Calculated properties

With DFT (PBE), we obtain for ordered YGa0.5Al0.5N2 (Cm) a harmonic mean of the directional hole effective masses of 3.036 m_e.
Calculations on CdMnGeO4 (Imma) (+1.2% (001) biaxial strain) with MACE-MPA-0 (machine-learned potential) yield a total energy per atom referenced to zero strain of 1.603 meV atom⁻¹ and an average in-plane normal stress (+ tensile, − compressive) of 1.683 GPa.
Calculations on trigonal elemental selenium with PET-OMat-S (machine-learned potential) yield a mean atomic volume of 31.0 Å^3/atom. Experiment gives it a volume of 26.10 Å³/atom (diffraction).
Calculations on InNa3Se2 (Pmmm) with DFT (LDA) yield a ΔEf of -0.59 eV atom⁻¹.
Calculations on Al4P3N (P-43m) with DFT (PBE) yield a harmonic mean of the directional hole effective masses of 0.409 m_e, an isotropic shear modulus μ (Hill approximation) of 57.70 GPa, a Young's modulus E in the Hill approximation of 144.6 GPa, a C11 of 150.6 GPa and a C12 of 70.83 GPa.
With PET-OMAD-S (machine-learned potential), we obtain for SbAlNP (R3m) (remark: without LO-TO splitting) a highest phonon wavenumber at q = 0 (without LO–TO splitting) of 646 cm⁻¹.
With DFT (LDA), we obtain for W3AgS3 (P63/m) a theoretical density of 10.68 g/cm3, a mean nearest-neighbor separation of 2.512 Å, a unit-cell edge length a of 7.838 Å, a c-axis lattice parameter of 4.418 Å and a W-site bond length averaged over the 11 nearest neighbours of 2.658 Å.
Calculations on NiAs-type molybdenum mononitride (P63/mmc) with optB86b-vdW yield a mean atomic volume of 9.9 Å^3/atom. In the lab, MoN (P63mc) shows a volume of 10.01 Å³/atom (diffraction).